Calculated properties

* Ta3Ti2CN4 [P-6m2]: PBEsol average DOS within approximately ±0.2 eV of the Fermi level 0.548 states/eV per atom, electron spin polarization in an energy window around E_F 6.56 %, largest on-site spin moment 0.115 Bohr magnetons
* MgWS4 [P2/c], ε_biax = -4.5% in the (100) plane: PET-MAD-S 1.6 (machine-learned potential) E(ε) − E(0) 33.49 meV per atom, average in-plane stress (tensile positive) -6.066 GPa
* Sc2GaAl3 [R-3m]: HSE06 computed band gap 0.00 eV
* NaGeP [R3m]: LDA elastic modulus C13 18.42 GPa, elastic modulus C33 71.50 GPa, elastic modulus C44 17.65 GPa, isotropic Poisson ratio (VRH) 0.236, polycrystalline longitudinal sound velocity 5.027 km s⁻¹, isotropic aggregate V_S 2.956 km s⁻¹
* TiWS2Te2 [P-6m2], +2% uniaxial strain along [11-20]: HSEsol (remark: doubtful: the cells may be in different spin or electronic states, so their differences needn't come from the stated change) magnetic moment 0.00 Bohr magnetons per atom
* Fe2Co2Al [R-3m]: HSE06 computed band gap 0.00 eV
* Mg3ZnNi2In3 [P-62m]: PBEsol average DOS within approximately ±0.2 eV of the Fermi level 0.257 states/eV per atom
* TiRuPdGa [I-4m2]: TM computed band gap 0.00 eV
* Cs2PdS2 [Immm]: r²SCAN (remark: without LO-TO splitting) highest phonon wavenumber at q = 0 (without LO–TO splitting) 310 cm-1
* RbLiCdS2 [I-4m2]: M11-L computed lowest direct band-gap energy E_dir 2.300 eV
* beta-beryllium oxide, uniaxial ε_[100] = +4.5%, ε_⊥ = 0: LDA minimum optical phonon frequency ω_min at the Γ point (imaginary modes negative) 197.6 cm-1, mean electronic dielectric constant ε_∞ 3.027, directionally averaged long-wavelength refractive index 1.740; vs lab value: unstrained BeO (alpha, P63mc): electronic permittivity = 3 (300 K, approximate); unstrained BeO (hexagonal, P63mc): refractive index = 1.72 (at 589 nm)
* Pt2CuZn [Fm-3m]: HSE06 average DOS within approximately ±0.2 eV of the Fermi level 0.124 states/eV per atom
* TaZrCrMo3 [R3m]: PBEsol (remark: without LO-TO splitting) highest phonon wavenumber at q = 0 (without LO–TO splitting) 365 cm-1
* Ni4SnSiO8 [F-43m]: TM largest on-site spin moment 1.624 Bohr magnetons
* Pd2B [Pnnm]: r2SCAN+SOC formation enthalpy -0.28 eV per atom
* strontium stannate [R-3]: r²SCAN cell volume per atom 14.7 Å^3/atom; vs lab value: SrSnO3 (Pnma): volume = 13.13 Å³/atom (diffraction)